compound & symmetry & system & theory & result & lab value \\
\hline
orthorhombic ordered ZnSe$_{0.125}$Te$_{0.875}$ & Pmm2, No. 25 & shear strain of +1.2% between the [100] and [001] directions & GLLB-SC & calculated lowest direct bandgap 1.674 eV & - \\
PbSn2HgTe4 & Imma & Imma order with 46% unlike pairs & r²SCAN & mass density 7.515 g cm⁻³; average nearest-neighbor distance ⟨d$_{NN}$⟩ 3.150 angstrom; unit cell dimension a 8.898 angstrom; lattice constant b 8.995 angstrom; lattice parameter c 12.76 angstrom & - \\
4Hc-TaSe2 & P63mc & - & r²SCAN+D3(BJ) & unit cell dimension a 3.450 angstrom; lattice parameter c 25.68 angstrom; mass density 8.503 g cm⁻³; average nearest-neighbor distance ⟨d$_{NN}$⟩ 2.593 angstrom; minimum first-shell coordination distance d$_{min}$ of Ta 2.591 angstrom; d$_{max}$ from Ta to its first coordination shell 2.596 angstrom & a = 3.436, c = 25.532 Å (4Hc); TaSe2 (α): density 8.6 g/cm³ \\
trigonal Mg$_2$CdZnO$_4$ & P3m1, No. 156 & +2.4% equibiaxial strain in (0001) & HSE & CBM effective mass 0.34 m_0 & - \\
trigonal Ga$_2$Al$_2$NP$_3$ & P3m1, No. 156 & - & TASK & CBM effective mass 0.24 m_0 & - \\
monoclinic Ti$_3$Co$_2$Ni & C2/c, No. 15 & uniaxial strain ε = -2.25% along [001] & TASK & DOS within ~0.4 eV of E$_F$ 0.532 states/eV per atom & - \\
SrSnSe2 & P4/mmm & - & GGA-PBEsol & ΔE$_f$ -1.3 eV per atom & - \\
laitakarite (Bi$_4$Se$_3$) & - & - & r²SCAN+D3(BJ)-ATM & volume per atom 31 Å³/atom & volume 30.08 Å³/atom (diffraction) \\
monoclinic BaLaAgSe$_3$ & P2$_1$/m, No. 11 & - & PBE0 & calculated electronic band gap 2.6 eV & - \\
tetragonal LaRhNiSnSb & P4/nmm, No. 129 & - & r²SCAN & volume per atom 21 Å³/atom & - \\
InRhCo2C & P4/mmm & - & GGA-PBEsol & mass density 9.847 g cm⁻³; average nearest-neighbor distance ⟨d$_{NN}$⟩ 2.085 angstrom; unit cell dimension a 3.807 angstrom; lattice parameter c 4.045 angstrom; mean bond length between the In site and its 12 nearest neighbours 2.749 angstrom & - \\
tetragonal lanthanum manganese oxide & P4/mbm, No. 127 & - & HSE & DOS within ~0.2 eV of E$_F$ 0.096 states/eV per atom; spin polarization ratio near the Fermi energy 100 %; highest spin magnetic moment among all atomic sites 3.656 μB & LaMnO3 (Pnma): ordered moment 3.7 μB (for Mn) \\